Simulation summary

According to r2SCAN+U ΔSCF, scaled to measurement, LuBa₂Si₂O₂S₄F₃ (space group P4/mmm) has an estimated lowest 4f→5d absorption energy of Ce³⁺ of 2.64 eV.

At the PBEsol ΔSCF, scaled to measurement level, InLuSr₃O₆ (space group R3̄c) shows an estimated lowest 4f→5d absorption energy of Ce³⁺ of 2.57 eV.

According to r2SCAN+U ΔSCF, scaled to measurement, Mg₄Sr₃ON₄ (space group R3̄m) has an estimated lowest 4f→5d absorption energy of Ce³⁺ of 1.95 eV.

According to PBEsol ΔSCF, scaled to measurement, YLa₂B₃O₉ (space group C2/c) has an estimated lowest 4f→5d absorption energy of Ce³⁺ of 3.52 eV.

According to PBEsol ΔSCF, scaled to measurement, Hf₂Al₂Ca₃SiO₁₂ (space group I4̄2d) has an estimated lowest 4f→5d absorption energy of Ce³⁺ of 2.93 eV.

At the r2SCAN+U ΔSCF, scaled to measurement level, Mg₂Sr₂ON₂ (space group R3̄m) shows an estimated lowest 4f→5d absorption energy of Ce³⁺ of 2.20 eV.

At the r2SCAN+U ΔSCF, scaled to measurement level, CuCa₃Sr₃Li₈P₃N₁₂ (space group P2₁) shows an estimated lowest 4f→5d absorption energy of Ce³⁺ of 1.71 eV.

According to r2SCAN+U ΔSCF, scaled to measurement, Ga₂CaBa₂N₄ (space group Pnna) has an estimated lowest 4f→5d absorption energy of Ce³⁺ of 2.36 eV.

At the r2SCAN+U ΔSCF, scaled to measurement level, AlScSr₂Li₂N₄ (space group P2₁) shows an estimated lowest 4f→5d absorption energy of Ce³⁺ of 1.83 eV.

According to r2SCAN+U ΔSCF, scaled to measurement, J-phase Y₄Si₂O₇N₂ has an estimated lowest 4f→5d absorption energy of Ce³⁺ of 2.96 eV.

At the r2SCAN+U ΔSCF, scaled to measurement level, calcium nitride fluoride (Ca₂NF) (space group I4₁/amd) shows an estimated lowest 4f→5d absorption energy of Ce³⁺ of 1.98 eV.

At the r2SCAN+U ΔSCF, scaled to measurement level, Ba₅B₃O₉Br (space group Pnma) shows an estimated lowest 4f→5d absorption energy of Ce³⁺ of 3.60 eV.

At the PBEsol ΔSCF, scaled to measurement level, CaRb₂H₂F₂ (space group I4/mmm) shows an estimated lowest 4f→5d absorption energy of Ce³⁺ of 3.30 eV.

According to r2SCAN+U ΔSCF, scaled to measurement, La₅NaSi₁₂O₂N₂₀ (space group P4) has an estimated lowest 4f→5d absorption energy of Ce³⁺ of 2.79 eV.

At the r2SCAN+U ΔSCF, scaled to measurement level, CaSnP₂O₈ (space group C2/m) shows an estimated lowest 4f→5d absorption energy of Ce³⁺ of 3.97 eV.

At the r2SCAN+U ΔSCF, scaled to measurement level, Ca₂Sr₂BaSi₂N₆ (space group C2/c) shows an estimated lowest 4f→5d absorption energy of Ce³⁺ of 1.60 eV.

At the PBEsol ΔSCF, scaled to measurement level, gadolinium scandate (GdScO₃) (space group Pnma) shows an estimated lowest 4f→5d absorption energy of Ce³⁺ of 3.54 eV.

At the PBEsol ΔSCF, scaled to measurement level, lithium strontium orthosilicate (Li₂SrSiO₄) (space group P3₁21) shows an estimated lowest 4f→5d absorption energy of Ce³⁺ of 3.27 eV.

At the PBEsol ΔSCF, scaled to measurement level, Na3LaH2O2 (space group I4/mmm) shows an estimated lowest 4f→5d absorption energy of Ce³⁺ of 2.35 eV.

At the PBEsol ΔSCF, scaled to measurement level, KGdO2 (space group R-3m) shows an estimated lowest 4f→5d absorption energy of Ce³⁺ of 2.49 eV.

At the r2SCAN+U ΔSCF, scaled to measurement level, SrGeO3 (space group P-1) shows an estimated lowest 4f→5d absorption energy of Ce³⁺ of 3.62 eV.

At the r2SCAN+U ΔSCF, scaled to measurement level, La₂B₈O₁₅ (space group P2/c) shows an estimated lowest 4f→5d absorption energy of Ce³⁺ of 4.25 eV.

At the r2SCAN+U ΔSCF, scaled to measurement level, La₄Na₄Cs₈H₈OF₁₄ (space group Pmm2) shows an estimated lowest 4f→5d absorption energy of Ce³⁺ of 1.91 eV.

At the PBEsol ΔSCF, scaled to measurement level, HfMgGdRb₃O₆ (space group P6̄c2) shows an estimated lowest 4f→5d absorption energy of Ce³⁺ of 2.23 eV.